Simulation summary

| Formula | Symmetry | measured | Method | Result |
|---|---|---|---|---|
| Li5SbO5 | C2/m | - | HSE06 hybrid DFT | calculated min. direct gap 5.27 eV |
| indium disilicate | C2/m, monoclinic | - | r2SCAN meta-GGA | calculated min. direct gap 3.63 eV |
| tantalum oxynitride | Pbca, orthorhombic | TaON (C2/m): smallest direct gap = 2.59 eV (powder, optical) | HSE06 hybrid DFT | calculated min. direct gap 3.40 eV |
| Ca1 Ge1 N2 | R3̄m, rhombohedral | - | HSE06 hybrid DFT | calculated min. direct gap 3.16 eV |
| Ga2GeS | I-42d | - | r2SCANh | calculated min. direct gap 1.71 eV; calculated SOC-corrected band gap 1.69 eV; D_calc 4.62 g cm⁻³; E_hull (compound itself excluded from the hull) 9 meV atom⁻¹ |
| C2 K1 N4 Sc1 | Pbcn, orthorhombic | - | HSE06 hybrid DFT | calculated min. direct gap 4.61 eV |
| Ca3 Co2 O7 | Cmc2₁, orthorhombic | - | HSE06 hybrid DFT | calculated min. direct gap 1.69 eV |
| Br1 Cl3 Na2 Sn1 | Imm2, orthorhombic | - | r2SCAN meta-GGA | calculated min. direct gap 1.89 eV |